We ran PBE on PdNiGeSi (Pm, #6) (+3% isotropic strain within the (001) plane) and found that its average volume per atom is 15 Å3/atom. When Fe2AsBr (P-6m2) (spins alternating (10-10) planes) is calculated with PBEsol, the calculated energy band gap is 0.0 eV. We ran rev-vdW-DF2 on Ge2SbGaSe5 (P3m1) (remark: doubtful: the gap is so narrow that the bands may be crossed or inverted) and found that its calculated energy band gap is 0.0 eV. When SnCdO₂ (Cm, #8) (ordered, space group Cm, 33% unlike pairs) is calculated with MACE-MPA-0 (machine-learned potential), the formation energy from the elements is -1.3 eV/atom. As measured, BiSe (P-3m1) has a = 5.99 Å (298 K) and a density of 8.31 g/cm³ (nevskite, from X-ray cell). When nevskite (BiSe) (P-3m1) is calculated with PBE+D3(BJ), the unit cell dimension a is 4.219 Å, the cell length c is 22.57 Å, the theoretical density is 8.247 g/cm³, the average nearest-neighbour interatomic distance is 2.933 Å, the shortest center-to-vertex distance in the Bi coordination polyhedron is 2.869 Å and the largest Bi–ligand distance in the first coordination shell is 3.402 Å. When Pb₂ZrTiO₆ (Pmm2, #25) is calculated with MACE-MPA-0 (machine-learned potential), the min. optical phonon freq. at Γ (imag. as negative) is 37.40 1/cm. We ran PBE+D3(BJ) on AlB₅As₆ (P-62m, #189) (remark: doubtful) and found that its DOS within ~0.4 eV of E_F is 0.072 states/eV per atom. Experimentally, unstrained SiC (R3m) has a volume of 10.33 Å³/atom (diffraction). When 4H-SiC (-1.5% isotropic strain within the (0001) plane) is calculated with MEAM (force field), the average volume per atom is 10 Å3/atom. We ran PET-OMAD-S (machine-learned potential) on CuGaI₄ (I-4, #82) (+1.5% isotropic strain within the (001) plane) and found that its strain-induced change in total energy is 0.324 meV atom⁻¹ and its ⟨σ_∥⟩ (tension positive) is 0.087 GPa. When TaW3Ag (Cm) (+1% uniaxial strain along [001]) is calculated with PBEsol (remark: doubtful: the average over energy may be far from the value at the Fermi level itself, and can even change the other way), the DOS within ~0.2 eV of E_F is 0.635 states/eV per atom. When Co2FeAl (Fm-3m) is calculated with PBE+D2 (remark: doubtful: it includes the strain energy of another functional's geometry), the total-energy difference E − E_Cmcm is -25.27 meV atom⁻¹. When CaZn₂PAs (P2/m, #10) is calculated with PET-MAD-S 1.6 (machine-learned potential) (remark: without LO-TO splitting), the top zone-centre optical mode is 287 1/cm. When WMoO₆ (P4mm, #99) (-1.5% isotropic strain within the (001) plane) is calculated with PBEsol0, the calculated energy band gap is 1.9 eV. Measurements on unstrained CdSe (P63mc) find a volume of 28.05 Å³/atom (diffraction). When zinc-blende CdSe (F-43m) (+1% biaxial strain in the (001) plane) is calculated with PBEsol, the average volume per atom is 28 Å3/atom. We ran PET-MAD-S 1.6 (machine-learned potential) on GaVC2 (P3m1) (+2.4% biaxial strain in the (0001) plane) and found that its strain-induced change in total energy is 15.57 meV atom⁻¹ and its ⟨σ_∥⟩ (tension positive) is 8.480 GPa. When δ′-NbN (P6₃/mmc, #194) is calculated with PBE (remark: without LO-TO splitting), the top zone-centre optical mode is 641 1/cm. In the lab, SiO2 (quartz, P3121) at ambient pressure shows a band gap of 9.0 eV (approximate). When high quartz (SiO₂) (at a pressure of 9 GPa) is calculated with PBEsol, the calculated energy band gap is 5.7 eV. We ran PET-OMAD-S (machine-learned potential) on In₅Ga₂NAs₆ (R3m, #160) and found that its compression modulus is 60 GPa. When Ag₆InSi (P4/mmm, #123) (+1% isotropic strain within the (001) plane) is calculated with r2SCAN, the unit cell dimension a is 4.170 Å, the cell length c is 8.106 Å, the theoretical density is 9.308 g/cm³, the average nearest-neighbour interatomic distance is 2.872 Å, the shortest center-to-vertex distance in the In coordination polyhedron is 2.949 Å and the largest In–ligand distance in the first coordination shell is 2.971 Å. We ran PBEsol on Ga₃P₂Sb (P3m1, #156) and found that its theoretical density is 4.780 g/cm³, its average nearest-neighbour interatomic distance is 2.415 Å, its unit cell dimension a is 3.991 Å, its cell length c is 19.79 Å and its average distance from the P site to its 4 nearest neighbors is 2.404 Å. We ran PBE on GeZnO₂ (P4/nmm, #129) (remark: doubtful: it includes the strain energy of another functional's geometry) and found that its formation energy from the elements is -1.1 eV/atom. When ZnBi2TiO6 (P4mm) is calculated with PBE+D3(BJ), the formation energy from the elements is -1.8 eV/atom. We ran SevenNet-0 (machine-learned potential) on Co₄NiSi₁₀ (Immm, #71) (at a pressure of 4 GPa) and found that its average volume per atom is 13 Å3/atom. As measured, unstrained AlP (cubic, F-43m) has a band gap of 2.42 eV. When 2H-AlP (+3% strain applied along the [1-100] axis) is calculated with PBE+D4, the calculated energy band gap is 1.7 eV.